polar orthorhombic HfO2 (space group 29) with cation-site Ba at 3.12% and compensating O vacancies on 1.56% of the O sublattice, (111) film at +2% biaxial strain, one quasi-random Hf31BaO63 cell
functional: DFT (r2SCAN)
remark: not checked against measurements
a: 5.320 angstrom
b lattice parameter: 5.075 angstrom
unit-cell parameter c: 5.118 angstrom

cubic Laves phase YAl2
functional: DFT (r2SCAN)
lattice constant a: 7.855 angstrom
experiment: a = 7.861 Å (Cu2Mg type)

Al0.67Sc0.33N with dual cation substitution by Ca (4.17%) and Si (4.17%) in the layered-hexagonal (h-BN-type) phase, layers held planar, stress-free, one quasi-random Al28Sc16Si2Ca2N48 cell
functional: DFT (PBEsol)
remark: not checked against measurements
a: 3.467 angstrom
unit-cell parameter c: 4.268 angstrom

hcp zinc [P6_3/mmc, #194]
functional: RPBE
lattice constant a: 2.675 angstrom
c-axis length: 5.168 angstrom
experiment: a = 2.665, c = 4.947 Å (hcp, 298 K)

CaTiO3 (perovskite, 8 f.u. cell, 3 Zr in place of Ti), one quasi-random cell, stress-free, space group P1, pseudocubic axes a ≤ b ≤ c
functional: r²SCAN+rVV10
remark: not checked against measurements
lattice constant a: 3.880 angstrom
b-axis lattice constant: 3.890 angstrom
c-axis length: 3.892 angstrom
formula unit volume V_fu: 58.72 Å3
average inter-octahedral bond angle at the shared anions: 150.1 deg
maximum lattice angle deviation from 90°: 1.5 deg

wurtzite-type GaN with zinc substituted on 16.7% and titanium on 16.7% of the cation sites, (0001) film at -2% biaxial strain, one quasi-random Ga32Zn8Ti8N48 cell
functional: DFT (r2SCAN)
remark: not checked against measurements
a: 3.152 angstrom
unit-cell parameter c: 5.265 angstrom

polar orthorhombic ZrO2 (space group 29) with cation-site Be at 3.12% and compensating O vacancies on 1.56% of the O sublattice, (001) film at -2% biaxial strain, one quasi-random Zr31BeO63 cell
functional: DFT (r2SCAN)
remark: not checked against measurements
a: 5.180 angstrom
b lattice parameter: 4.987 angstrom
unit-cell parameter c: 5.156 angstrom

IrLi [P-6m2, #187]
functional: DFT (PBEsol)
lattice constant a: 2.637 angstrom
c-axis length: 4.363 angstrom
experiment: a = 2.65, c = 4.399 Å (hexagonal, isostructural to LiRh (P-6m2), powder XRD)

Ruddlesden-Popper form of Ba3Hf2O7, stress-free, space group I4/mmm, the ideal Ruddlesden-Popper cell's axes a ≤ b
functional: r²SCAN+rVV10
lattice constant a: 4.161 angstrom
b-axis lattice constant: 4.161 angstrom
c-axis length: 21.738 angstrom
formula unit volume V_fu: 188.14 Å3

TiO2 (rutile), (100) film strained 25% of the way to the lattice of MoO2, space group Pnnm, the ideal rutile cell's axes
functional: DFT (LDA)
remark: not checked against measurements
lattice constant a: 4.539 angstrom
b-axis lattice constant: 4.617 angstrom
c-axis length: 2.879 angstrom
formula unit volume V_fu: 30.16 Å3

SrTiO3 (perovskite, 8 f.u. cell, 4 Ca in place of Sr), one quasi-random cell, (110) film at -2% biaxial strain, space group Pm, pseudocubic axes a ≤ b
functional: DFT (PBEsol)
remark: not checked against measurements; for one orientation of the dopants
lattice constant a: 3.829 angstrom
b-axis lattice constant: 3.878 angstrom
c-axis length: 3.786 angstrom
formula unit volume V_fu: 56.18 Å3

polar orthorhombic (Pca21) Hf0.5Zr0.5O2 with Ge on 3.12% of the cation sites and uncompensated vacancies on 3.12% of the O sites, stress-free, one quasi-random Zr16Hf15GeO62 cell
functional: hybrid DFT (HSE06)
remark: not checked against measurements
a: 5.265 angstrom
b lattice parameter: 5.041 angstrom
unit-cell parameter c: 5.084 angstrom

La/Nb co-substituted Pca2₁ HfO2 (La on 12.5% of cation sites, Nb on 12.5% of cation sites), stress-free, one quasi-random Hf24La4Nb4O64 cell
functional: DFT (PBEsol)
remark: not checked against measurements
a: 5.282 angstrom
b lattice parameter: 5.087 angstrom
unit-cell parameter c: 5.115 angstrom

zincblende Al0.75Sc0.25N with 8.33% Y cation substitution, stress-free, one quasi-random Al32Sc12Y4N48 cell
functional: r²SCAN+rVV10
remark: not checked against measurements
a: 4.561 angstrom

Heusler InTiCu2
functional: RPBE
lattice constant a: 6.328 angstrom
experiment: a = 6.228 Å (X-ray diffraction)

Ag4Lu [I4/m, #87]
functional: DFT (r2SCAN)
lattice constant a: 6.704 angstrom
c-axis length: 4.142 angstrom
experiment: a = 6.67, c = 4.158 Å (diffraction)

yttrium-doped Al0.83Sc0.17N, hexagonal BN-like polymorph with planarity enforced, 2.08% cation-site doping, stress-free, one quasi-random Al39Sc8YN48 cell
functional: DFT (r2SCAN)
remark: not checked against measurements
a: 3.380 angstrom
unit-cell parameter c: 4.240 angstrom

cubic rocksalt (B1) Al0.83Sc0.17N with 2.08% lutetium substitution on the cation sublattice, stress-free, one quasi-random Al39Sc8LuN48 cell
functional: DFT (PBEsol)
remark: not checked against measurements
a: 4.150 angstrom

Lu/Nb co-substituted Pca2₁ ZrO2 (Lu on 6.25% of cation sites, Nb on 6.25% of cation sites), stress-free, one quasi-random Zr28Lu2Nb2O64 cell
functional: hybrid DFT (HSE06)
remark: not checked against measurements
a: 5.271 angstrom
b lattice parameter: 5.059 angstrom
unit-cell parameter c: 5.086 angstrom

rutile TiO2 with 2 N for O and 1 O vacancy in 8 formula units, lowest arrangement found, stress-free, space group Imm2, the ideal rutile cell's axes a ≤ b
functional: r²SCAN+rVV10
remark: not checked against measurements
lattice constant a: 4.607 angstrom
b-axis lattice constant: 4.607 angstrom
c-axis length: 2.994 angstrom
formula unit volume V_fu: 31.76 Å3
maximum lattice angle deviation from 90°: 1.8 deg

polar orthorhombic (Pca21) Hf0.5Zr0.5O2 with Si on 6.25% of the cation sites, stress-free, one quasi-random Hf15Zr15Si2O64 cell
functional: hybrid DFT (HSE06)
remark: not checked against measurements; the polar phase is strongly distorted
a: 5.319 angstrom
b lattice parameter: 5.028 angstrom
unit-cell parameter c: 5.054 angstrom

cubic Laves phase LuAl2 [Fd-3m, #227]
functional: DFT (PBEsol)
lattice constant a: 7.6715 angstrom
experiment: a = 7.742 Å (powder XRD)

polar orthorhombic HfO2 (space group 29) with cation-site Mg at 6.25% and compensating O vacancies on 3.12% of the O sublattice, (111) film at 0% biaxial strain, one quasi-random Hf30Mg2O62 cell
functional: DFT (LDA)
remark: not checked against measurements
a: 5.166 angstrom
b lattice parameter: 4.986 angstrom
unit-cell parameter c: 5.001 angstrom

polar orthorhombic (Pca21) Hf0.5Zr0.5O2 with Ti on 12.5% of the cation sites, (001) film at +2% biaxial strain, one quasi-random Hf14Zr14Ti4O64 cell
functional: DFT (LDA)
remark: not checked against measurements
a: 5.275 angstrom
b lattice parameter: 5.052 angstrom
unit-cell parameter c: 4.934 angstrom